Computed values

Compound	Symmetry	System	Method	Remark	Result	lab value
antifluorite lithium selenide	-	1.5 GPa	PBE+D3	-	hole mass (harmonic mean over directions) 0.555 m_e	-
InGa2P3	I-4m2, no. 119	-	DFT (PBEsol)	-	hole mass (harmonic mean over directions) 0.181 m_e; shear modulus (Hill average) 43.92 GPa; Young's modulus (Hill average) 110.9 GPa; elastic constant C11 144.5 GPa; elastic constant C12 30.04 GPa	-
iron pyrite (FeS2)	-	5 GPa	DFT (PBEsol)	-	Poisson's ratio (Hill average) 0.189; longitudinal speed of sound in a polycrystal 8.839 km/s; transverse speed of sound in a polycrystal 5.474 km/s; elastic Debye temperature 778.8 K	FeS2 (Pa-3) at ambient pressure: Debye temperature = 620 K (calorimetric); FeS2 (pyrite, Pa-3) at ambient pressure: Poisson's ratio = 0.15, longitudinal speed of sound = 8000 m/s (average for the mineral), transverse speed of sound = 5.45 km/s
rock-salt lithium chloride	-	-	LAK	-	volume 16.4 Å³/atom	volume = 17.00 Å³/atom (diffraction)
GaAlNP	Pmm2	-	PET-MAD-S 1.6 (machine-learned potential)	-	lowest optical phonon at the zone centre (negative if imaginary) 162.2 cm⁻¹	-
Ta2RhAl5	P4/mmm, no. 123	lattice parameters set to W2RhAl5 values	r2SCAN meta-GGA	-	density of states within about 0.2 eV of the Fermi level 0.497 states/eV per atom	-
purple plague (AuAl2)	-	-	DFT (PBE)	-	bulk modulus 105 GPa	-
AgNO3 (silver nitrate)	R-3c, no. 167	-	PBE+D3	-	volume 13.4 Å³/atom	AgNO3 (Pbca): volume = 12.97 Å³/atom (diffraction)
SbAuPdSn	P3m1	-	SevenNet-l3i5 (machine-learned potential)	-	bulk modulus 86 GPa	-
BaPb2As2	P-3m1, no. 164	-	PET-OMAD-S (machine-learned potential)	-	bulk modulus 34 GPa	-
sinoite (disilicon dinitride oxide)	-	+1% [010] uniaxial strain	PET-OMat-S (machine-learned potential)	-	mean lattice thermal conductivity at 300 K 68.63 W/(m K); mean lattice thermal conductivity at 300 K with a single isotope of each element 69.67 W/(m K)	-
rock-salt sodium hydride	-	-	DFT (PBEsol)	-	bulk modulus 24 GPa	bulk modulus = 19.4 GPa (powder, high-pressure X-ray diffraction)
IrPt	P-6m2, no. 187	-	PET-OMat-S (machine-learned potential)	-	energy of formation 0.16 eV/atom	-
L12 PdCu3	-	-	DFT (PBEsol)	-	energy of formation -0.10 eV/atom	-
ceria (cerium dioxide)	Fm-3m, no. 225	2 GPa	HSE06 hybrid DFT	-	calculated smallest direct gap 3.788 eV	CeO2 (cubic fluorite, Fm-3m) at ambient pressure: smallest direct gap = 3.27 eV (powder, UV-vis absorption)
CaPbSe2	P4/mmm, no. 123	-	r2SCAN meta-GGA	doubtful: it includes the strain energy of another functional's geometry	energy of mixing from CaSe and PbSe in the Fm-3m structure 10.15 meV/atom	-